Computed values

| crystal | space group | system | expt. | method | remark | result |
|---|---|---|---|---|---|---|
| Ca3TaN3 | Cmcm | - | - | HSE06 | - | computed direct band gap 1.217 eV |
| tetragonal BiGaO₂S | P4mm, tetragonal | - | - | DD-r2SCANH | - | computed direct band gap 3.914 eV |
| vacancy-ordered double perovskite Rb₂SnCl₆ | - | -1% uniaxial strain along [001] | unstrained Rb2SnCl6 (Fm-3m): optical gap 4.42 eV (powder, diffuse reflectance) | evGW0@r2SCAN | - | computed direct band gap 5.743 eV |
| Ga3AlP2Sb2 | P3m1 | - | - | HISS | doubtful | computed direct band gap 0.472 eV |
| orthorhombic ordered Mg₀.₂₅Zn₀.₇₅O | Amm2, orthorhombic | - | Mg0.25Zn0.75O (alloy, wurtzite, P63mc): band gap 3.8 eV (film, 300 K, optical absorption) | WC | - | computed direct band gap 1.248 eV |
| cubic intermetallic ZrAuGa | F4̄3m, cubic | - | - | DD-PBE0 | - | computed direct band gap 0.785 eV |
| YScAl2N4 | C2/m | +3% biaxial strain in the (001) plane | - | RS-DDH | - | computed direct band gap 2.468 eV |
| RbClF | I4/mmm | - | - | DD-r2SCANH | - | computed direct band gap 6.989 eV |
| CsCaH2F | P4/mmm | - | - | r2SCAN+D3(BJ)-ATM | - | computed direct band gap 3.530 eV |
| hexagonal rubidium cesium indium selenide RbCsIn₂Se₄ | P6̄m2, hexagonal | on the lattice of RbCsSc2Se4 | - | DD-PBE0 | - | computed direct band gap 2.398 eV |
| rhombohedral gold tantalum oxide AuTaO₃ | R3̄c, rhombohedral | on the lattice of AgTaO3 | - | PBEsol | - | computed direct band gap 1.203 eV |
| stannite Cu₂ZnGeSe₄ | - | -3.6% uniaxial strain along [100] | unstrained Cu2ZnGeSe4 (I-4): band gap 1.38 eV (powder, diffuse reflectance) | HSE06 | - | computed direct band gap 0.842 eV; total energy per atom referenced to zero strain 4.410 meV/atom; uniaxial normal stress (compression negative) -1.702 GPa |
| orthorhombic CaZr₂TeO₈ | Cmmm, orthorhombic | +3% biaxial strain in the (001) plane, other dimensions held | - | r2SCAN+rVV10 | - | computed direct band gap 2.784 eV |
| 2H-CuAlO2 | P63/mmc | - | - | DSH | - | computed direct band gap 5.047 eV |
| triclinic Zr₂SnS₅Te | P1, triclinic | - | - | HISS+SOC | - | computed direct band gap 1.577 eV |
| trigonal barium tantalum oxide Ba₅Ta₄O₁₅ | P3̄m1, trigonal | +0.8% uniaxial strain along [1-100] | - | r2SCAN | - | computed direct band gap 3.626 eV |